With PET-OMAD-S (machine-learned potential), we obtain for tetragonal ScTiCu4GaAl (P4/mmm, tetragonal) a bulk elastic modulus of 118 GPa. Calculations on tetragonal In4P2BiSb (P-4m2, tetragonal) with PET-OMAD-S (machine-learned potential) yield a lowest ω_opt(Γ) (< 0 if imaginary) of 29.66 1/cm. With PET-MAD-S 1.6 (machine-learned potential), we obtain for orthorhombic nickel monogermanide (Pmmn, orthorhombic) a lowest ω_opt(Γ) (< 0 if imaginary) of 77.72 1/cm. With r2SCAN+SOC, we obtain for Cd2SnO4 (Pbam) (+2.4% biaxial strain in the (100) plane) an average volume per atom of 13.0 Å3/atom. In experiments on unstrained Cd2SnO4 (Pbam), the volume is 12.51 Å³/atom (diffraction). With MACE-MPA-0 (machine-learned potential), we obtain for tetragonal CaLaNi (I4mm, tetragonal) an elastic stiffness c44 of 9.06 GPa, a Poisson's ratio (Voigt–Reuss–Hill average) of 0.302, a polycrystalline longitudinal elastic wave velocity vl of 3.219 km/s, a transverse sound velocity vt of the polycrystalline aggregate of 1.713 km/s and a Debye temperature ΘD from the average sound velocity of 186.3 K. Calculations on monoclinic dilead trioxide (P2_1/c, monoclinic) with r2SCAN yield a lattice parameter a of 7.601 angstrom, a unit-cell edge length b of 5.673 angstrom, a lattice parameter c of 7.878 angstrom, a mass density of 9.824 g/cm^3, an average nearest-neighbor distance ⟨dNN⟩ of 2.182 angstrom and a lattice parameter β (conventional cell) of 113.0 degrees. Experiment gives it a density of 9.95 g/cm³ (monoclinic). Calculations on AlB2-type calcium disilicide with HSE06 yield an average volume per atom of 20.3 Å3/atom. As measured, CaSi2 (P-3m1) has a volume of 22.25 Å³/atom (diffraction). Calculations on tetragonal CaMgPt2Al (I-4m2, tetragonal) with mBEEF yield a formation energy per atom of -1.00 eV/atom. Calculations on tetragonal CuAuCdSiTe4 (I-4, tetragonal) with sX-LDA yield a formation energy referenced to the I-42m phases of Cu2CdSiTe4 and Au2CdSiTe4 of -0.792 meV/atom. Calculations on tetragonal WNi2Au (P4/mmm, tetragonal) (on the lattice of WNi2Cu) with r2SCAN yield a density of electronic states g(E) within roughly 0.2 eV on either side of the Fermi level of 0.508 states/eV per atom, a mean magnitude of the group velocity on the Fermi surface of 4.942 10⁵ m/s, a free-carrier plasma energy averaged over all directions of 6.226 eV, a ħω_p,ab of 6.516 eV, a ħω_p,c of 5.602 eV and a directionally averaged resistivity–mean free path product of 8.086 10⁻¹⁶ Ω m². With r2SCAN+D3(BJ)-ATM, we obtain for monoclinic RbNaZnS2 (C2/c, monoclinic) a harmonic average of the effective mass of holes over crystal directions of 0.994 m0. With r2SCAN+D3(BJ), we obtain for trigonal HfTi2SSe5 (P3m1, trigonal) a formation energy per atom of -1.43 eV/atom. Calculations on cubic potassium tantalum oxide (Pm-3m, cubic) (+1.2% uniaxial strain along [001]) with r2SCAN yield a mass density of 6.948 g/cm^3, an average nearest-neighbor distance ⟨dNN⟩ of 2.162 angstrom, a shortest center-to-vertex distance in the Ta coordination polyhedron of 1.992 angstrom, a longest center-to-vertex distance in the Ta coordination polyhedron of 2.019 angstrom and a mean transverse normal strain of -0.179 %. As measured, unstrained KTaO3 (cubic perovskite, Pm-3m) has a density of 7.022 g/cm³ (calculated from crystal structure). With vdW-DF-cx, we obtain for cubic LiAu2Sn (Fm-3m, cubic) a density of electronic states g(E) within roughly 0.2 eV on either side of the Fermi level of 0.282 states/eV per atom. With OFR2, we obtain for orthorhombic Na2PtS2 (Immm, orthorhombic) a calculated E_gap of 0.74 eV. Calculations on orthorhombic ordered Ga0.75Al0.25P0.25Sb0.75 (Amm2, orthorhombic) (on the lattice of Ga3AlPAs3) with HSE06 yield a lowest ω_opt(Γ) (< 0 if imaginary) of -35.38 1/cm. With r2SCAN, we obtain for Ga2AlPSb2 (P3m1) (+2% biaxial strain in the (10-10) plane, other dimensions held) (remark: without LO-TO splitting) a highest Γ-point phonon frequency of 334 1/cm. With MS0, we obtain for cubic ordered ScAl0.5Ga0.5 (Fm-3m, cubic) an average volume per atom of 19.1 Å3/atom. Calculations on monoclinic ordered In0.25Ga0.25Al0.5As0.5Sb0.5 (P2, monoclinic) with PBEsol (remark: doubtful: the gap is so narrow that the bands may be inverted) yield a CBM effective mass of 0.04 m0. Calculations on rhombohedral ordered LiMg0.5Zn0.5H3 (R3, rhombohedral) with HSE06 (remark: doubtful: the cell and its end members may not have kept one structure) yield a formation energy referenced to the R3c phases of LiMgH3 and LiZnH3 of 18.08 meV/atom. Calculations on WMoS4 (R3m) with LDA yield an average volume per atom of 17.1 Å3/atom. Calculations on LiNbO2 (P63/mmc) with r2SCAN yield an average volume per atom of 9.5 Å3/atom. In experiments on it, the volume is 9.66 Å³/atom (diffraction). Calculations on tetragonal ordered KLiSe0.5Te0.5 (P4mm, tetragonal) (+2.4% uniaxial strain along [110]) with r2SCAN yield a mean transverse normal strain of -0.501 %. With r2SCAN, we obtain for tetragonal Fe2MnCo5Al4 (I4/mmm, tetragonal) an average volume per atom of 11.9 Å3/atom. With PBEsol, we obtain for monoclinic Eu4Pt (P2/m, monoclinic) a lowest ω_opt(Γ) (< 0 if imaginary) of 36.88 1/cm. Calculations on rhombohedral NaIrSe2 (R3m, rhombohedral) with PBEsol (remark: without LO-TO splitting) yield a highest Γ-point phonon frequency of 222 1/cm. With HSE06, we obtain for Mg2Sc2Cu3 (R-3m) a calculated E_gap of 0.00 eV. Calculations on 3R-molybdenum(IV) sulfide (+3% uniaxial strain along [11-20]) with SevenNet-0+D3(BJ) (machine-learned potential) yield an average volume per atom of 17.3 Å3/atom. In the lab, unstrained MoS2 (R3m) shows a volume of 17.73 Å³/atom (diffraction). With mBEEF, we obtain for zinc-blende ZnSe (F-43m) an average volume per atom of 23.5 Å3/atom. In the lab, ZnSe (F-43m) shows a volume of 22.55 Å³/atom (diffraction). With mBEEF, we obtain for Ti3Ir2Pt (P4/mmm) (-2.4% biaxial strain in the (001) plane) a density of electronic states g(E) within roughly 0.2 eV on either side of the Fermi level of 0.888 states/eV per atom, an energy difference ΔE with respect to the unstrained lattice of 25.20 meV/atom and an average of the two in-plane principal stresses (tension taken as positive) of -10.20 GPa. With PBEsol, we obtain for tetragonal ZrCu2Ga (P4/mmm, tetragonal) an elastic stiffness c13 of 113.9 GPa, an elastic stiffness c33 of 150.8 GPa, an elastic stiffness c44 of 60.02 GPa, a free-carrier plasma energy averaged over all directions of 5.006 eV, a ħω_p,ab of 4.052 eV and a ħω_p,c of 6.508 eV. With PBEsol, we obtain for tetragonal ordered Ge0.5Si2Sn0.5C2 (I-4, tetragonal) an elastic stiffness c33 of 281.4 GPa, an elastic stiffness c44 of 157.9 GPa, a Poisson's ratio (Voigt–Reuss–Hill average) of 0.200, a Vickers hardness predicted by an empirical model of 18.44 GPa, a polycrystalline longitudinal elastic wave velocity vl of 8.530 km/s and a transverse sound velocity vt of the polycrystalline aggregate of 5.226 km/s.